Simulation summary

Task: estimate the optB86b-vdW result for 2H-tungsten disulfide (+1% [11̄00] uniaxial strain).
Answer: volume 18.1 Å³ per atom
In experiments on unstrained WS2 (P63/mmc), the volume is 17.68 Å³/atom (diffraction).

Task: estimate the SG4 result for RuPt₅Al₆ (C2/m).
Answer: volume 14.1 Å³ per atom

Task: estimate the HISS result for Pb₆SSe₅ (C2/m) ((100) plane strained biaxially by +0.5%).
Answer: volume 28.8 Å³ per atom

Q: What does r²SCAN give for Ba₃Mg₃AsP₂H₃ (R3)?
A: The volume is 21.7 Å³ per atom.

Task: estimate the PET-OMAD-S (machine-learned potential) result for Zn3SnSeTe3 (P4/mmm).
Answer: volume 24.0 Å³ per atom

Task: estimate the LDA result for KTaO2 (P63/mmc).
Answer: volume 12.0 Å³ per atom

Q: What does GGA-PBEsol give for TiMnRhSn (F4̄3m)?
A: The volume is 14.4 Å³ per atom.

Q: What does r2SCAN+rVV10 give for PtNiCuAl₃ (P3m1) (+2.4% [11̄00] uniaxial strain)?
A: The volume is 13.0 Å³ per atom.

Q: What does HISS+SOC give for Rb2TlI3 (Immm)?
A: The volume is 48.1 Å³ per atom.

Task: estimate the AM05 result for MgGa₂GeN₄ (I4̄).
Answer: volume 11.7 Å³ per atom

Task: estimate the optPBE-vdW result for VPd (Pmma) (+1.5% uniaxial strain along [100]).
Answer: volume 14.4 Å³ per atom

Task: estimate the HSE result for La₂N (P3̄m1).
Answer: volume 26.5 Å³ per atom

Task: estimate the rVV10 result for D022 VAl3 (I4/mmm).
Answer: volume 14.7 Å³ per atom

Task: estimate the r2SCAN+D3(BJ) result for Hg2AsI2 (P-1) (at 8 GPa).
Answer: volume 26.8 Å³ per atom

Q: What does rVV10 give for TiSnSe₄ (C2/m)?
A: The volume is 25.0 Å³ per atom.

Q: What does PET-MAD-S 1.6 (machine-learned potential) give for Ag₂InF₅ (Immm)?
A: The volume is 14.7 Å³ per atom.

Q: What does r2SCAN+D3(BJ) give for niobium diselenide (R3̄m)?
A: The volume is 22.4 Å³ per atom.
Experimentally, NbSe2 (P-6m2) has a volume of 22.24 Å³/atom (diffraction).

Q: What does GGA-PBEsol give for Si₂SO₃ (C2)?
A: The volume is 16.6 Å³ per atom.

Task: estimate the r²SCAN result for TiNb₂CN₂ (I4/mmm).
Answer: volume 10.6 Å³ per atom

Q: What does r²SCAN give for ScZn3InO6 (R3m) (at 8 GPa)?
A: The volume is 11.8 Å³ per atom.

Q: What does PBEsol+D3 give for ZnCdHg₂SeTe₃ (Pmm2)?
A: The volume is 30.6 Å³ per atom.

Q: What does r²SCAN give for Sc₃CoIn₂ (P4/mmm) ((110) plane strained biaxially by -1.2%)?
A: The volume is 19.8 Å³ per atom.

Task: estimate the EAM (force field) result for TaTiW (Imma).
Answer: volume 18.1 Å³ per atom

Q: What does r²SCAN give for VPdNi (P6̄m2)?
A: The volume is 12.8 Å³ per atom.